First-principles data

MgV₂P₂O₁₀ in C2/m, no. 12, +2% strain along [010], no Poisson relaxation by PBEsol -> maximum site-projected spin moment 0.675 μB, strain energy 3.763 meV per atom, uniaxial stress σ (positive in tension) 5.170 GPa
FeCl₂F₆ in R-3, no. 148 by MN12-SX -> maximum site-projected spin moment 2.784 μB
MnN₂Se₂ in P-3m1, no. 164, (0001) biaxial strain, ε = +3% by PBEsol -> maximum site-projected spin moment 3.108 μB
Rb₂CrCl₂Br₂ in I4/mmm, no. 139, spins antiparallel between neighbouring (110) planes by HSE06 -> maximum site-projected spin moment 3.652 μB
Rb₂NaFeBr₆ in Immm, no. 71, ferromagnetic alignment by LDA+U -> maximum site-projected spin moment 3.990 μB
FeGe₂F₆ in P-1, no. 2, (001) biaxial strain, ε = -1% by optPBE-vdW -> maximum site-projected spin moment 3.647 μB
PuF₃ in P6₃/mmc, no. 194 by PBEsol+U -> maximum site-projected spin moment 4.414 μB
brucite-type H₂FeO₂ by r2SCAN+rVV10 -> maximum site-projected spin moment 3.675 μB [observed: ordered moment 3.5 μB (for Fe, 10 K, neutron powder diffraction)]